Computed values

## Al1 Cu6 Zn2 (Immm)
r²SCAN, harmonic results
lowest optical phonon frequency ω$_{opt}$(Γ) in r2SCAN (< 0 if imaginary): 119 cm⁻¹
r2SCAN maximum zone-center phonon frequency without the nonanalytic correction: 303 cm⁻¹
lowest wavenumber of the cell-doubling phonons calculated with r2SCAN (negative if imaginary): 77 cm⁻¹
largest imaginary phonon frequency (r2SCAN, given as negative, 0 if none): 0 cm⁻¹
highest frequency in the r²SCAN phonon dispersion: 307 cm⁻¹
average phonon frequency (r2SCAN): 169 cm⁻¹

## Al1 Ga1 Rb2 Sn4 (P2$_{1}$)
HSE06 hybrid DFT results
calculated energy band gap: 0.79 eV

## Al2 C3 N6 (R$\bar{3}$c)
HSE06 hybrid DFT results
calculated energy band gap: 4.21 eV

## O7 Ti2 Tl2 (P2$_{1}$2$_{1}$2$_{1}$)
Meep, on r²SCAN with the gap of HSE06 results
wire-grid polarisation extinction ratio for 248 nm light: 57.5 dB
wire-grid polarizer transmittance at 248 nm: 41 %

## Be2 Mg1 O3 (Pnma)
HSE06 hybrid DFT results
atomic volume: 8.5 Å³ per atom

## B1 Rh6 Zr2 (Fm$\bar{3}$m)
r²SCAN, Reuss's bound at 300 K results
bulk modulus (Reuss bound) at room temperature calculated with r²SCAN: 228.1 GPa

## Cd1 O3 V1 (Cmcm), temperature: 300
Boltzmann equation in r²SCAN+U results
remark: without scattering by spins
directionally averaged κ$_{L}$ at room temperature (BTE, r2SCAN+U): 3.40 W/(m·K)
lattice thermal conductivity κ$_{l}$ along the lowest-conductivity direction, calculated with r²SCAN+U at room temperature: 2.20 W/(m·K)
r2SCAN+U anisotropy ratio (max/min) of the lattice thermal conductivity at room temperature: 2.4

## Cu3 Lu3 Sb4 (I$\bar{4}$3d), temperature: 600, bands: hse06, carriers: holes, doping: 19
AMSET without the carriers' screening of phonons (r²SCAN's bands fitted to HSE06's, with spin-orbit coupling) results
Seebeck coefficient calculated with AMSET at 600 K and a hole concentration of 10¹⁹ cm⁻³: 440 uV/K
AMSET power factor S²σ at optimal hole doping at 600 K: 62.8 μW/(cm K²)
doping-optimised p-type AMSET power factor along the most favourable axis at 600 K: 62.8 μW/(cm K²)
best-to-worst-axis S²σ ratio at 600 K from AMSET, at the hole concentration that maximises the best-axis S²σ: 1.0
p-type zT_max at 600 K for an assumed κ$_{lat}$: 1.52

## anti-ThCr2Si2-type La$_{2}$BiO$_{2}$
r2SCAN meta-GGA results
minimum plasma energy over polarizations: 0.17 eV
ratio of the second-largest to the largest principal plasma energy: 1
fraction of incident solar radiation absorbed by a flat surface: 52 %
visible light transmission (VLT) at 10 nm film thickness: 92 %
quasi-static Q$_{LSPR}$ (−ε$_{1}$/ε$_{2}$) at 633 nm: 0.00
reflectivity at 633 nm: 40 %

## B2 Li1 Sr1 (I4/mmm)
r²SCAN+rVV10 results
net spin moment: 0.00 μ_B/atom

## Bi2 Co1 O5 Pd1 (P2/m)
r²SCAN+U results
calculated smallest valence-to-conduction band separation at the same k-point: 1.23 eV

## Ni1 Sc1 Zn1 (130) (Cmcm), treated as non-magnetic
r2SCAN meta-GGA results
work function Φ: 3.75 eV

## Mn3 Nb1 O8 (Immm)
HSE06 hybrid DFT results
max. atomic moment: 3.26 Bohr magnetons
magnetization: 0.00 T
FM stabilisation energy against the most favourable competing order: -9 meV per magnetic atom

## Al1 B1 N1 P1 (R3m)
r²SCAN+rVV10 results
net spin moment: 0.00 μ_B/atom

## ordered BeSe$_{0.5}$S$_{0.5}$ (P$\bar{4}$m2), temperature: 300
r²SCAN+rVV10 results
LTC in the direction of easiest heat flow at room temperature from the phonon Boltzmann equation at the r2SCAN level: 88.89 W/(m·K)
isotopically pure average lattice thermal conductivity at room temperature (r2SCAN, BTE): 106.15 W/(m·K)
fractional four-phonon contribution to the inverse lifetime of heat-carrying phonons at room temperature from Boltzmann transport theory at the r2SCAN level: 4.5 %
phonon mean free path at which the normalized cumulative κ$_{L}$ reaches 0.5 (BTE with r2SCAN, T = 300 K): 212.3 nm
aa component of the lattice thermal conductivity tensor at room temperature (BTE with r2SCAN force constants): 88.89 W/(m·K)
κ$_{lat}$,b (300 K, BTE, r2SCAN): 88.89 W/(m·K)

## B2 NiAl (Pm$\bar{3}$m)
DFT (PBEsol) results
phonon-limited resistivity along the most conductive direction at room temperature: 5.55 μΩ·cm
electrical resistivity anisotropy ratio (max/min): 1.00
phonon contribution to the electrical resistivity at 77 K (Ziman formula): 0.79 μΩ·cm
temperature coefficient of the phonon-limited resistivity at room temperature: 0.371 % per K
Drude relaxation time at room temperature: 16.9 fs
DFT-PBEsol intraband plasma frequency: 7.23 eV

## O3 Sr1 Ti1 (R3c)
r2SCAN meta-GGA results
net spin moment: 0.00 μ_B/atom

## Au1 Bi1 Na4 (111) (I4$_{1}$/amd)
r2SCAN meta-GGA results
E$_{surf}$: 0.28 J m⁻²

## CsRbCdSiSe4 (C2/c)
r²SCAN+rVV10 results
atomic volume: 32.0 Å³ per atom

## Hg1 K1 Sb1 Te3 (P2$_{1}$/c)
DD-r²SCANH with spin-orbit coupling results
difference between the lowest direct and fundamental band gaps (E$_{dir}$ − E$_{g}$) in DD-r2SCANH: 0.11 eV

## Ag1 Cu1 O2 (R$\bar{3}$m)
r²SCAN+U results
B$_{0}$: 149 GPa
measured: Ag1 Cu1 O2 (C2/m): bulk modulus 118.2 GPa (high-pressure X-ray powder diffraction to 36 GPa)

## HfRuP (P-62m)
r2SCAN meta-GGA results
electrical resistivity due to phonon scattering at room temperature in the direction of highest conductivity, calculated with r²SCAN: 86.15 μΩ·cm
resistivity anisotropy ρ$_{max}$/ρ$_{min}$ (r2SCAN): 5.50
r2SCAN electron-phonon resistivity at 77 K in the Ziman approximation: 35.41 μΩ·cm
r2SCAN relative temperature coefficient of the electron-phonon resistivity, d(ln ρ)/dT, at room temperature: 0.356 % per K
electron transport lifetime τ$_{tr}$ at room temperature (Drude model, r2SCAN): 2.8 fs
plasma energy ħω_p (r2SCAN): 3.04 eV

## B1 Nb1 Si1 (Pmmm)
r2SCAN meta-GGA results
calculated energy band gap: 0.00 eV

## B1 Be1 Ta1 (P6$_{3}$/mmc), spin-orbit: if heavy
Ziman's formula (on r²SCAN's electron-phonon coupling, with PBEsol's spin-orbit correction) results
phonon-limited TCR at room temperature (r2SCAN, including any SOC correction): 0.465 % per K

## Lu1 O19 Ta7 (10$\bar{1}$0) (P$\bar{6}$c2)
r2SCAN meta-GGA results
E$_{surf}$: 1.21 J m⁻²

## Ga1 P1 S1 Zn1 (R3m)
r2SCAN meta-GGA results
aa component of the lattice thermal conductivity tensor at room temperature (BTE with r2SCAN force constants): 30.32 W/(m·K)
κ$_{lat}$,b (300 K, BTE, r2SCAN): 30.32 W/(m·K)
lattice contribution to the c-axis thermal conductivity at room temperature from Boltzmann transport theory at the r2SCAN level: 33.05 W/(m·K)
phonon mean free path at which the normalized cumulative κ$_{L}$ reaches 0.5 (BTE with r2SCAN, T = 300 K): 416.9 nm
isotopically pure average lattice thermal conductivity at room temperature (r2SCAN, BTE): 32.65 W/(m·K)
fractional four-phonon contribution to the inverse lifetime of heat-carrying phonons at room temperature from Boltzmann transport theory at the r2SCAN level: 9.8 %

## Mg5 Sb12 Sn6 Zn1 (I$\bar{4}$)
r2SCAN meta-GGA results
optical dielectric constant calculated with r2SCAN: 12.96

## rhombohedral Sb$_{2}$Se$_{3}$ (R$\bar{3}$m)
HSE06 with spin-orbit coupling results
energy gap E$_{g}$ from HSE06 with spin-orbit interaction: 0.00 eV
signed inversion gap at the HSE06 level (positive if normal, negative if inverted): -0.02 eV
topological bandgap E$_{g}$,topo (HSE06): 0.00 eV

## Ge1 Mg1 O3 (R3c)
HSE06 hybrid DFT results
formation enthalpy: -2.13 eV per atom
measured: Ge1 Mg1 O3 (phase not stated): formation enthalpy -1208.3 kJ/mol, or -2.5046 eV/atom (298 K)

## Cu2 S6 Zn1 (Pnnm), spin-orbit: if heavy
isotropic Eliashberg theory in r²SCAN results
T$_{c}$ (isotropic Migdal–Eliashberg): 0.0 K

## kamiokite (Fe$_{2}$Mo$_{3}$O$_{8}$)
r2SCAN meta-GGA results
net spin moment: 0.00 μ_B/atom

## Ir1 Sb1 Th1 (F$\bar{4}$3m)
r2SCAN meta-GGA results
formation enthalpy: -1.05 eV per atom